Computed values

Formula, Space group, Case, measured, Method, Remark, Result
AgCuZn2, "I-4m2, tetragonal", "neutral Ag antisite on the Zn site (Ag(Zn)) (site 1 of 2), 36-atom supercell, referenced to the pure elements", -, r2SCAN meta-GGA, -, defect formation enthalpy ΔHf 0.29 eV
strontium gallium sulfide (SrGa2S4), "I422, tetragonal", -, -, DFT (PBEsol), -, ΔHf -1.18 eV atom⁻¹
(0001) Cu3Ga3Rh surface, "P63/m, hexagonal", slab thickness = 10.3 Å, -, HSE06 hybrid DFT, doubtful, N(E) within ~0.2 eV of EF 0.286 states/eV per atom
MgSc2Zn, P4/mmm, "neutral O interstitial, 32-atom cell", -, HSE06 hybrid DFT, -, N(E) within ~0.4 eV of EF 0.597 states/eV per atom
IrIn3, Pnma, "(110) surface, 8.3 Å film", -, r2SCAN meta-GGA, -, nearest-neighbor distance averaged over all atoms 2.708 Å; slab thickness between the outermost nuclei 6.867 Å; shortest interatomic distance 2.627 Å
Ca2PtAs2, C2/m, -, -, PET-OMat-S (machine-learned potential), -, average volume per atom 23.1 Å³ per atom
TaCo6Al5, Cmmm, -, -, r2SCAN meta-GGA, doubtful; without LO-TO splitting, maximum zone-center phonon frequency (no LO-TO splitting) 393 cm^-1
(110) BiInRh surface, "F-43m, cubic", slab thickness = 6.8 Å, -, HSE06 hybrid DFT, -, calculated VBM–CBM gap 0.00 eV
(100) Pd2PuSi2 surface, "I4/mmm, tetragonal", slab thickness = 4.0 Å, -, r2SCAN meta-GGA, not the ground state, E_vac − EF 4.15 eV
RuIr3, Pm-3m, "Cu substituting for Ir, 1 in 24", -, DFT (PBEsol), -, N(E) within ~0.4 eV of EF 0.876 states/eV per atom
zinc diphosphide (ZnP2), "Pna21, orthorhombic", -, "ZnP2 (P21/c): hole mass 4.27 m_e (along a, exciton reflectivity and transmission spectra)", DFT (PBEsol), -, orientationally averaged effective hole mass (harmonic average) 0.385 m_e; median photon energy hν for optical transitions 4.279 eV
Hf3O8Si, "P-43m, cubic", "neutral missing O atom (V(O)) (3-fold site), 48-atom supercell, referenced to the pure elements", -, optB88-vdW, doubtful: it includes the strain energy of another functional's geometry, defect formation enthalpy ΔHf 6.64 eV
Al4Co2TaTi, "Pmm2, orthorhombic", -, -, r2SCAN meta-GGA, -, a-axis lattice constant 2.888 Å; cell length b 4.322 Å; unit-cell parameter c 8.970 Å
(010) Ga2SeTe2 surface, "Cc, monoclinic", slab thickness = 14.0 Å, -, HISS, doubtful: it includes the strain energy of another functional's geometry, E_surf 0.51 J/m2
Ni2As, Fm-3m, -, -, r2SCAN meta-GGA, -, ΔHf -0.21 eV atom⁻¹
Hf2N4Zr, "Cmcm, orthorhombic", "neutral missing N atom (V(N)) (next to 3 Hf and 2 Zr), 42-atom supercell, referenced to the pure elements", -, DFT-LDA, doubtful: it includes the strain energy of another functional's geometry, defect formation enthalpy ΔHf 3.76 eV